First-principles data

Crystal  Space group  Case  Functional  Remark  net magnetic moment μ [Bohr magnetons per atom]  experimental value
cubic F6FeZr  -  -  v2-sregTM  -  0.50  -
KSe2Sm  R-3m  -  LDA  -  1.25  -
Au2CoSn  F-43m  -  PBEsol+SOC  -  0.33  -
BaCo2Ge  P63/mmc  at 1.5 GPa  LDA  doubtful  0.25  -
AlFeRu2  Fm-3m  +0.8% biaxial strain in the (110) plane  TM  not the ground state  0.78  -
CoPd2Pt  I-4m2  on the lattice of CoPtNi2  PBEsol  -  0.63  -
FeHg  P4/mmm  -  WC  not the ground state  0.00  -
Co3NiRu  R3m  -  PBEsol  -  0.99  -
Mn3Te8V  R-3m  -  BEEF-vdW  -  0.86  -
Co7Ru  Pmmm  -  r2SCAN  -  1.74  -
C5Si2Ti2V  P3m1  +3% biaxial strain in the (11-20) plane  HSE06  doubtful: the cells may be in different spin or electronic states, so their differences needn't come from the stated change  0.10  -
MnCoGe  Pnma  -  PBEsol  -  1.20  net moment 1.29 μB/atom
CeZnPb  P63/mmc  -  HISS  -  0.41  -
CoLa2N3  Immm  -  optB88-vdW  -  0.33  -
SrCaFeN2  C2/m  -0.75% uniaxial strain along [100]  PBEsol  -  0.00  -
LaNiO2  P4/mmm  +2.4% uniaxial strain along [001], other dimensions held  r2SCAN  -  0.23  -
CoPd3  Cmmm  -  LDA  -  0.73  CoPd3 (phase not stated): saturation moment per atom 0.85 μB (extrapolated to 0 K and infinite field, magnetic induction)
AsLuOV  Pmma  -  SCAN+rVV10  -  0.00  -
ScMn2  Fd-3m  -  HISS  doubtful  2.50  -
SrCrO2  P4/mmm  -  HSE06  -  0.00  -
Co5Al2  R-3m  -  PBEsol  -  0.89  -
Cl6In2NaTi  R-3  -  PBEsol+SOC  -  0.10  -
InO3V  P6_3/mmc  -  r2SCAN  -  0.40  -
FeNi2V  P4/mmm  +1% biaxial strain in the (001) plane  PBEsol  doubtful  0.22  -
BaGdIO6  P312  -  PBEsol+SOC  -  0.77  -
Fe7Sn  I4/mmm  -  PBEsol  -  1.97  -
Fe4NiPd3  I4/mmm  -  r2SCAN  -  1.72  -
MnNiRhTa  I-4m2  +1.5% uniaxial strain along [001], other dimensions held  r2SCAN  -  0.00  -
CoFe3S6  R-3  -  PBEsol  -  0.27  -
Cs3O4RbRh  Cm  +5.4% shear strain between [010] and [100]  PBEsol  -  0.33  -
Al4CoNi2W  P4/mmm  -  LAK  -  0.24  -
Ag3Co2Ni  P3m1  -1% biaxial strain in the (0001) plane  OFR2  -  0.70  -